{"compound": "I2LaSiY", "space_group": "C2/m, #12", "method": "r2SCAN+rVV10", "largest principal plasma frequency [eV]": 3.04, "ωp,max/ωp,mid": 3.7}
{"compound": "Hf3C2As", "space_group": "P63/mmc", "system": "wavelength: 633, thickness: 10", "method": "PBEsol, for the best-conducting or the mean polarisation", "remark": "above a zero of ε1 at 1.21 eV that is too damped to count", "lowest plasmon energy (best-conducting or mean polarization) [eV]": 20.25}
{"compound": "CaZn2AsP", "space_group": "P2/m", "method": "r²SCAN", "density ρ [g/cc]": 4.62, "ΔE vs. competing phases [meV atom⁻¹]": 4, "energy of cohesion [eV/atom]": 3.08}
{"compound": "NaInI2", "space_group": "R-3m", "method": "r2SCAN+rVV10", "mean refractive index change per unit pressure [10⁻³ per GPa]": 50.29, "maximum stress-optic constant C [per TPa]": 84.01, "maximum acousto-optic figure of merit M2 for longitudinal waves [10⁻¹⁵ s³/kg]": 105.8, "largest Brillouin scattering figure of merit n⁷p²/ρv [10⁻⁹ m² s/kg]": 1327}
{"compound": "lead(II) iodide", "space_group": "Pnma, #62", "method": "r2SCAN+rVV10", "remark": "without LO-TO splitting", "maximum zone-center phonon frequency (no LO-TO splitting) [cm-1]": 105, "observed": "PbI2 (layered hexagonal, P-3m1): highest zone-centre phonon = 94.1 cm⁻¹ (film, 300 K, Raman)"}
{"compound": "ThCr2Si2-type Pd2Sb2Sr", "method": "r²SCAN", "ΔHf [eV/atom]": -0.82}
{"compound": "PRhS", "space_group": "P2_13, #198", "method": "HSE06", "calculated band gap [eV]": 2.27}
{"compound": "Ac2CoFeO6", "space_group": "Fm-3m, #225", "method": "r2SCAN+U", "largest site-resolved magnetic moment [μ_B]": 3.91, "Js [T]": 0.00, "magnetic energy difference ΔE = E_other − EFM (lowest-energy other order) [meV per magnetic atom]": -1}
{"compound": "AgAlSr", "space_group": "P2_13, #198", "method": "r²SCAN", "calculated band gap [eV]": 0.00}
{"compound": "As4B5O20Sb", "space_group": "I-4, #82", "method": "r2SCAN+rVV10", "density ρ [g/cc]": 3.83, "ΔE vs. competing phases [meV atom⁻¹]": 41, "energy of cohesion [eV/atom]": 5.29}
{"compound": "Bi3I2LiO4", "space_group": "Amm2, #38", "method": "HSE06 with spin-orbit coupling", "ΔE_valley (VBM, HSE06) [meV]": 9, "direct–fundamental bandgap difference ΔEg in HSE06 with SOC [eV]": 0.28}
{"compound": "Li5Pt2", "space_group": "P4/mbm, #127", "method": "r2SCAN+rVV10", "net magnetic moment μ [μ_B/atom]": 0.00}
{"compound": "C4N8Sr2Zr", "space_group": "Pmna, #53", "method": "HSE06", "calculated direct band gap [eV]": 3.67}
{"compound": "Cl2HLi", "space_group": "Pmn2_1, #31", "method": "LDA", "TD-DFT optical penetration depth δp at λ = 30.4 nm [nm]": 346.2, "TD-DFT optical penetration depth δp at λ = 58.4 nm [nm]": 12.0, "TD-DFT reflectivity R at λ = 30.4 nm [%]": 0.28, "TD-DFT reflectivity R at λ = 58.4 nm [%]": 8.8, "α⁻¹(30.4 nm)/α⁻¹(58.4 nm)": 29.0}
{"compound": "bismuth oxyfluoride", "space_group": "Pnma, #62", "method": "r2SCAN+rVV10", "atomic volume [A^3/atom]": 15.8, "observed": "BiOF (P4/nmm): volume = 14.66 Å³/atom (diffraction)"}
{"compound": "CN4ThZr", "space_group": "P3m1, #156", "method": "at 0 K, r2SCAN", "largest linear electro-optic coefficient at constant strain [pm/V]": 10.64, "constant-strain EO figure of merit n³r in the most favorable direction [pm/V]": 148.7, "maximum clamped n³r/ε (ε along the applied field) [pm/V]": 6.90}
{"compound": "Bi2Ir2NbSc", "space_group": "I-42d, #122", "method": "r2SCAN+rVV10", "density ρ [g/cc]": 12.22, "ΔE vs. competing phases [meV atom⁻¹]": 27, "energy of cohesion [eV/atom]": 5.79}
{"compound": "ThHg6", "space_group": "P4/mmm", "method": "r²SCAN", "compression modulus [GPa]": 59}
{"compound": "silver hexacyanoiridate", "space_group": "C2/m, #12", "method": "r²SCAN", "remark": "without LO-TO splitting", "maximum zone-center phonon frequency (no LO-TO splitting) [cm-1]": 2261}
{"compound": "La3Pd4Si4", "space_group": "Immm, #71", "method": "r²SCAN", "atomic volume [A^3/atom]": 20.5}
{"compound": "CuI7", "space_group": "Cm, #8", "method": "r2SCAN+rVV10", "ΔHf [eV/atom]": 0.00}
{"compound": "copper monosulfide", "space_group": "F-43m, #216", "method": "PBEsol", "net magnetic moment μ [μ_B/atom]": 0.00}
{"compound": "PPt3Si5", "space_group": "Imm2, #44", "method": "r²SCAN", "atomic volume [A^3/atom]": 16.1}
{"compound": "chalcopyrite AgFeSe2", "space_group": "I-42d", "method": "r²SCAN", "density ρ [g/cc]": 5.56, "energy of cohesion [eV/atom]": 3.47}